Computed values

- NbCuO<sub>3</sub> (R-3c), [11-20] axis strained by -3%, remaining dimensions unchanged: PBE (remark: doubtful) electron effective mass 0.51 mₑ
- LiAg2Al (P4/mmm), +1.5% biaxial strain in the (001) plane: MACE-MPA-0 (machine-learned potential) average volume per atom 16.3 Å³ per atom; vs experiment: unstrained LiAg2Al (Fm-3m): volume = 15.74 Å³/atom (diffraction)
- AlInAsSb (Pmm2): MACE-MPA-0 (machine-learned potential) formation energy per atom -0.22 eV/atom
- CsHgBr3 (Pm-3m), -3% uniaxial strain along [111], other dimensions held: HSE06 calculated band gap E<sub>g</sub> 0.00 eV; vs experiment: unstrained CsHgBr3 (trigonal noncentrosymmetric, P32): band gap = 3.0 eV (powder, UV-vis diffuse reflectance)
- In<sub>2</sub>AsSb (P-4m2): PBEsol (remark: without LO-TO splitting) highest optical phonon frequency at Γ 196 cm-1
- HgMnBa<sub>2</sub>S<sub>4</sub> (P4/mmm): revPBE DOS within ~0.2 eV of E<sub>F</sub> 0.228 states/eV per atom, spin polarization near E<sub>F</sub> -71.65 %, largest on-site spin moment 3.904 μ_B
- rhombohedral FeBiO<sub>3</sub> (R3c), (0001) biaxial strain, ε = -3%: PBE (remark: not the ground state) (0001) out-of-plane strain 1.664 %
- TiReGe (P-62m): SevenNet-0 (machine-learned potential) (remark: without LO-TO splitting) highest optical phonon frequency at Γ 263 cm-1
- Ag<sub>2</sub>As<sub>2</sub>S<sub>3</sub>Te<sub>3</sub> (Cm), (001) biaxial strain, ε = -0.5%: PBEsol calculated band gap E<sub>g</sub> 0.00 eV
- CuO (P4<sub>2</sub>/mmc), (001) biaxial strain, ε = +1.5%: r²SCAN DOS within ~0.2 eV of E<sub>F</sub> 0.532 states/eV per atom, mean Fermi speed 3.086 10⁵ m/s
- hexagonal diamond Si (P6<sub>3</sub>/mmc), (10-10) biaxial strain, ε = -0.5%: PBE lattice constant c 6.331 angstrom, volumetric mass density 2.302 g/cc, nearest-neighbor distance averaged over all atoms 2.356 angstrom, smallest first-neighbour distance of silicon 2.356 angstrom, longest Si–neighbour distance in the first coordination sphere 2.371 angstrom, (10-10) out-of-plane strain 0.230 %; vs experiment: unstrained Si (α): density = 2.33 g/cm³ (298 K); unstrained Si (δ-Si, α-La type, P63/mmc): a = 3.8, c = 6.28 Å (decompressed from β-Si)
- LuCsS<sub>2</sub> (R-3m): PBE lowest ω<sub>opt</sub>(Γ) (< 0 if imaginary) 53.46 cm-1, mean high-frequency relative permittivity 5.078, isotropically averaged refractive index n(λ → ∞) 2.253, optical anisotropy Δn (n<sub>e</sub> − n<sub>o</sub>) -0.145
- Cr<sub>3</sub>Nb<sub>2</sub>Hf<sub>3</sub>N<sub>8</sub> (Pm): MACE-MPA-0 (machine-learned potential) bulk modulus K 225 GPa
- Pb<sub>2</sub>SbPO<sub>6</sub> (Fm-3m): optB86b-vdW (remark: doubtful: it includes the strain energy of another functional's geometry) formation energy per atom -1.49 eV/atom
- SiSSe (P3m1): HSE06 calculated band gap E<sub>g</sub> 1.34 eV
- In<sub>2</sub>PAs (P3m1): HSE03 calculated band gap E<sub>g</sub> 0.83 eV
- Sn3Se4Te2 (P-3m1): rev-vdW-DF2 formation energy per atom -0.25 eV/atom
- HfZrNi2Sn2 (R3m), +2% uniaxial strain along [0001]: PBE electron effective mass 0.51 mₑ
- Zn2NBr, sheet: HSE06@PBE calculated band gap E<sub>g</sub> 1.79 eV
- In2AlGaAsSb3 (No. 38), +1.8% [001]/[010] shear strain: MACE-MPA-0 (machine-learned potential) elastic strain energy 0.917 meV per atom, stress in shear 0.519 GPa
- wurtzite BeTe (P6<sub>3</sub>mc): PBE+D3 average volume per atom 22.3 Å³ per atom
- BiAgSeTe (R3m), (11-20) biaxial strain, ε = -1.2%: PBEsol directionally averaged hole effective mass (harmonic mean) 0.247 mₑ, elastic strain energy 0.954 meV per atom, mean in-plane stress σ<sub>∥</sub> (positive = tensile) -0.327 GPa
- As<sub>3</sub>GaN<sub>4</sub> (P3m1): PET-MAD-S 1.6 (machine-learned potential) lowest ω<sub>opt</sub>(Γ) (< 0 if imaginary) -34.80 cm-1
- K<sub>2</sub>SeO (P-6m2): PBE electron effective mass 1.71 mₑ